1. KTbTe4 (P4/nbm): HSE06 κ_ph(300 K) along a from HSE06 Boltzmann transport calculations 1.65 W m⁻¹ K⁻¹, κ_L along b at 300 K (BTE, HSE06) 1.65 W m⁻¹ K⁻¹, lattice thermal conductivity along the c axis at 300 K (BTE, HSE06) 0.39 W m⁻¹ K⁻¹, thermal-conductivity-weighted median phonon mean free path at 300 K from HSE06 BTE calculations 17.3 nm, isotopically pure mean κ_L at 300 K (HSE06, BTE) 1.24 W m⁻¹ K⁻¹, four-phonon scattering rate normalized to the total rate for heat-carrying phonons at 300 K (BTE at the HSE06 level) 7.5 %
2. In2GeS (Cmcm): r²SCAN+rVV10 net magnetic moment μ 0.0 μB/atom
3. CdIn4Sb4Se (R3m): r²SCAN+rVV10 cell volume per atom 34 Å³/atom
4. cubic STO: HSE06 calculated minimum vertical gap between the valence and conduction bands 3.73 eV; vs observed: smallest direct gap 3.75 eV (perovskite, ellipsometry)